DFT results

SmPd2Al2 (I4/mmm, no. 139) / SevenNet-0 (machine-learned potential) (remark: doubtful: it relaxed to a cell whose proportions differ from the given one's by over 8%) / mean atomic volume 19 Å³ per atom
tungsten titanium ruthenium oxide W$_{2}$TiRuO$_{8}$ (P2/m) / DFT (PBEsol) / mean atomic volume 11 Å³ per atom
barium tin oxide BaSnO$_{2}$ (P4mm), (001)-plane biaxial strain: -0.75% / PET-OMAD-S (machine-learned potential) / mean atomic volume 18 Å³ per atom
zinc telluride ZnTe (F$\bar{4}$3m) / DFT (PBEsol) / mean atomic volume 29 Å³ per atom; vs experiment: volume = 28.08 Å³/atom (diffraction)
iridium molybdenum oxide IrMoO$_{5}$ (Amm2), (001)-plane biaxial strain: -0.8% / DFT (PBEsol) / mean atomic volume 13 Å³ per atom
In$_{3}$GaSbAs$_{3}$ (Pm) / PBE+D3 (remark: doubtful: the cell isn't fully relaxed) / mean atomic volume 29 Å³ per atom
face-centered cubic Rh, under an applied pressure of 2.5 GPa / GFN1-xTB (tight binding) / mean atomic volume 14 Å³ per atom; vs experiment: Rh (Fm-3m) at ambient pressure: volume = 13.75 Å³/atom (diffraction)
chromium silicide Cr$_{2}$Si (P$\bar{3}$m1) / PET-OMat-S (machine-learned potential) / mean atomic volume 12 Å³ per atom
indium gallium aluminum phosphide InGa$_{2}$AlP$_{4}$ (Pm) / DFT (PBE) / mean atomic volume 22 Å³ per atom
TiSn3S4Te4 (C2/m) / optB88-vdW / mean atomic volume 29 Å³ per atom
NbSiC$_{2}$ (P3m1) / SevenNet-l3i5 (machine-learned potential) / mean atomic volume 12 Å³ per atom
NiZnInSb (P3m1) / DFT (PBE) / mean atomic volume 20 Å³ per atom
ordered Mg$_{0.5}$Zn$_{0.5}$ (P6$_{3}$/mmc), (0001)-plane biaxial strain: -1% / DFT (PBEsol) / mean atomic volume 17 Å³ per atom
tetragonal ZrO$_{2}$ / PET-MAD-S 1.6 (machine-learned potential) / mean atomic volume 11 Å³ per atom; vs experiment: volume = 11.16 Å³/atom (diffraction)
magnesium zinc tin oxide MgZnSn$_{2}$O$_{6}$ (Cm) / PET-OMat-S (machine-learned potential) / mean atomic volume 14 Å³ per atom
sodium zinc germanide NaZn$_{2}$Ge$_{2}$ (I4/mmm), uniaxial strain ∥ [001]: -2% / DFT (LDA) / mean atomic volume 18 Å³ per atom